C8H6BrCl3O (P-1): calculated and measured properties

Volume: lab: 13.93 Å³/atom (293 K, diffraction) | calculated: r2SCAN+rVV10 12.85 Å³/atom